Calculated properties

## wolframite-type FeVO₄
r²SCAN+U results
remark: without LO-TO splitting
highest-frequency Γ mode without LO–TO splitting: 815 cm-1

## O2 Si1 (I4̄3m, cubic)
r2SCAN meta-GGA results
remark: without LO-TO splitting
highest-frequency Γ mode without LO–TO splitting: 1209 cm-1
experiment: O2 Si1 (rutile (stishovite), P42/mnm): highest zone-centre phonon = 967 cm⁻¹ (Raman scattering)

## La2NiTiO6 (P21/m)
r²SCAN+U results
remark: without LO-TO splitting
highest-frequency Γ mode without LO–TO splitting: 722 cm-1

## Mg1 S2 Sb2 Se2 (P6₃mc, hexagonal)
r²SCAN+rVV10 results
remark: without LO-TO splitting
highest-frequency Γ mode without LO–TO splitting: 324 cm-1